DFT results

At the r2SCAN meta-GGA level, delafossite AgO2Sc [R-3m, No. 166] shows a shear modulus of elasticity of 40 GPa and a modulus of elasticity in tension of 109 GPa.

Experiment gives Fe6Ta7 (R-3m) a Young's modulus of 257 GPa (nanoindentation). According to r2SCAN meta-GGA, μ-Fe6Ta7 has a shear modulus of elasticity of 97 GPa and a modulus of elasticity in tension of 251 GPa.

According to r2SCAN meta-GGA, O7Te2Y2 [P2/c, No. 13] has a shear modulus of elasticity of 39 GPa and a modulus of elasticity in tension of 99 GPa.

At the r2SCAN meta-GGA level, Ba2O3 [P4/nmm, No. 129] shows a shear modulus of elasticity of 36 GPa and a modulus of elasticity in tension of 92 GPa.

According to GGA-PBEsol, MgNb2O4 [Pbcn, No. 60] has a shear modulus of elasticity of 105 GPa and a modulus of elasticity in tension of 260 GPa.

At the r2SCAN+rVV10 level, indium monotelluride-I shows a shear modulus of elasticity of 15 GPa and a modulus of elasticity in tension of 38 GPa.

According to r2SCAN meta-GGA, LiMgO4Sb [I-4, No. 82] has a shear modulus of elasticity of 60 GPa and a modulus of elasticity in tension of 153 GPa.

According to r2SCAN meta-GGA, AlFH3NO6P2 [P3, No. 143] has a shear modulus of elasticity of 35 GPa and a modulus of elasticity in tension of 85 GPa.

At the r2SCAN meta-GGA level, B11V4 [P6/mmm, No. 191] shows a shear modulus of elasticity of 168 GPa and a modulus of elasticity in tension of 415 GPa.

According to r2SCAN meta-GGA, B2IrMn [Amm2, No. 38] has a shear modulus of elasticity of 114 GPa and a modulus of elasticity in tension of 298 GPa.

According to r2SCAN meta-GGA, Y2Ni3Si6 [P-3m1] has a shear modulus of elasticity of 74 GPa and a modulus of elasticity in tension of 187 GPa.

According to r2SCAN+U, BNbNi2O6 [Pnma, No. 62] has a shear modulus of elasticity of 91 GPa and a modulus of elasticity in tension of 235 GPa.

At the r2SCAN meta-GGA level, RhPbBi [Fmmm] shows a shear modulus of elasticity of 27 GPa and a modulus of elasticity in tension of 73 GPa.

At the r2SCAN meta-GGA level, Se15Ta14Te11 [R3, No. 146] shows a shear modulus of elasticity of 37 GPa and a modulus of elasticity in tension of 90 GPa.

At the r2SCAN meta-GGA level, Na2TeO4 [Pbcn] shows a shear modulus of elasticity of 35 GPa and a modulus of elasticity in tension of 90 GPa.

At the r2SCAN+U level, CuLi3Mo2O8 [R3, No. 146] shows a shear modulus of elasticity of 17 GPa and a modulus of elasticity in tension of 45 GPa.